Simulation summary

Calculations on cubic NiGe (nickel germanide) in Pm-3m with SCAN (remark: doubtful: it includes the strain energy of another functional's geometry) yield a ΔHf of -0.02 eV atom⁻¹.

With DFT (r2SCAN), we obtain for GaAlAs2 in Cm (remark: doubtful: it includes the strain energy of another functional's geometry) a ΔHf of -0.53 eV atom⁻¹.

With revPBE, we obtain for W4Ge3Si5 in Cm (remark: doubtful: it includes the strain energy of another functional's geometry) a ΔHf of -0.13 eV atom⁻¹.

Calculations on trigonal GeSi4C4Sn in P3m1 with DFT-PBE yield a ΔHf of 0.30 eV atom⁻¹.

With DFT (r2SCAN), we obtain for 2H delafossite InCuO2 (remark: doubtful: it includes the strain energy of another functional's geometry) a ΔHf of -1.35 eV atom⁻¹.

With PBE+D3(BJ), we obtain for trigonal ordered TiS1.25Se0.75 in P3m1 (P3m1-type order, 15% pairs of dissimilar atoms) a ΔHf of -1.17 eV atom⁻¹.

Calculations on orthorhombic YScInN3 (yttrium scandium indium nitride) in Imm2 with SevenNet-l3i5 (machine-learned potential) yield a ΔHf of -1.10 eV atom⁻¹.

Calculations on PbZnSe2 in R-3m with PET-OMAD-S (machine-learned potential) yield a ΔHf of -0.45 eV atom⁻¹.

With RPBE, we obtain for monoclinic MgBaF2I2 in Cm a ΔHf of -2.58 eV atom⁻¹.

With DFT-PBEsol, we obtain for tetragonal intermetallic Mo9PtRuCu in P4mm a ΔHf of 0.10 eV atom⁻¹.

With DFT-PBE, we obtain for orthorhombic GaInSeTe in Fmmm a ΔHf of -0.39 eV atom⁻¹.

With PET-OMAD-S (machine-learned potential), we obtain for GeSi9 in R3m a ΔHf of 0.00 eV atom⁻¹.

With DFT-PBE, we obtain for LiCuB2C2 in P-3m1 (remark: doubtful: it includes the strain energy of another functional's geometry) a ΔHf of -0.07 eV atom⁻¹.

With DFT-PBEsol, we obtain for orthorhombic intermetallic CoAuSn8 in C222 (remark: doubtful: it includes the strain energy of another functional's geometry) a ΔHf of -0.13 eV atom⁻¹.

Calculations on Sn3SSe5 in P3m1 with rev-vdW-DF2 yield a ΔHf of -0.36 eV atom⁻¹.

With PET-OMat-S (machine-learned potential), we obtain for hexagonal intermetallic InBi in P6_3/mmc a ΔHf of 0.08 eV atom⁻¹.

Calculations on orthorhombic Ta2Se5 (tantalum selenide) in Pmmn with LAK (remark: doubtful: it includes the strain energy of another functional's geometry) yield a ΔHf of -0.57 eV atom⁻¹.

Calculations on tetragonal CuAsS2 in P-4m2 with DFT (LDA) (remark: doubtful: it includes the strain energy of another functional's geometry) yield a ΔHf of -0.12 eV atom⁻¹.

With DFT-PBEsol, we obtain for rhombohedral ScFeO3 (scandium iron oxide) in R-3 (remark: doubtful: it includes the strain energy of another functional's geometry) a ΔHf of -2.58 eV atom⁻¹.

Calculations on rhombohedral CdSn4STe4 in R3m with DFT-PBE yield a ΔHf of -0.29 eV atom⁻¹.

Experimentally, PtS2 (P-3m1) has a formation enthalpy of -108.8 kJ/mol, or -0.3759 eV/atom. With DFT (LDA), we obtain for 1T-PtS2 in P-3m1 (remark: doubtful: it relaxed to a cell whose proportions differ from the given one's by over 8%) a ΔHf of -0.55 eV atom⁻¹.

With SCAN, we obtain for orthorhombic TiRu2IrO8 (titanium ruthenium iridium oxide) in Pmmm (remark: doubtful: it includes the strain energy of another functional's geometry) a ΔHf of -1.68 eV atom⁻¹.

Calculations on tetragonal InGa2Al5N8 (indium gallium aluminum nitride) in P-42m with vdW-DF (remark: doubtful: it includes the strain energy of another functional's geometry) yield a ΔHf of -1.15 eV atom⁻¹.

Calculations on hexagonal LaSb2As3 in P-6m2 with DFT (LDA) yield a ΔHf of -0.33 eV atom⁻¹.

Calculations on monoclinic Sc2InAlN4 (scandium indium aluminum nitride) in P2/m with DFT (LDA) (remark: doubtful: it includes the strain energy of another functional's geometry) yield a ΔHf of -1.46 eV atom⁻¹.

With PET-OMat-S (machine-learned potential), we obtain for PdAu5Sn2 in Pmm2 a ΔHf of -0.16 eV atom⁻¹.

Calculations on monoclinic Mg6O5S in P2/m with DFT (r2SCAN) (remark: doubtful: it includes the strain energy of another functional's geometry) yield a ΔHf of -2.63 eV atom⁻¹.

Calculations on cubic Ca3SrS (calcium strontium sulfide) in Pm-3m with WC (remark: doubtful: it includes the strain energy of another functional's geometry) yield a ΔHf of -0.72 eV atom⁻¹.

With PBE+D2, we obtain for tetragonal ZrNb2H4 (zirconium niobium hydride) in I4_1/a (remark: doubtful: it includes the strain energy of another functional's geometry) a ΔHf of -0.42 eV atom⁻¹.

Calculations on tetragonal AlH2F in P4/mmm with PET-MAD-S 1.6 (machine-learned potential) yield a ΔHf of -1.24 eV atom⁻¹.

Experiment gives HfTiO4 (orthorhombic alpha-PbO2 type, disordered, Pbcn) a formation enthalpy of -2034 kJ/mol (powder, 298 K, oxide-melt solution calorimetry with tabulated oxide enthalpies). With DFT-PBEsol, we obtain for HfTiO4 in P-421m a ΔHf of -3.37 eV atom⁻¹.

Calculations on trigonal Zn2Hg2S3Se in P3m1 with revPBE+D3(BJ) yield a ΔHf of -0.49 eV atom⁻¹.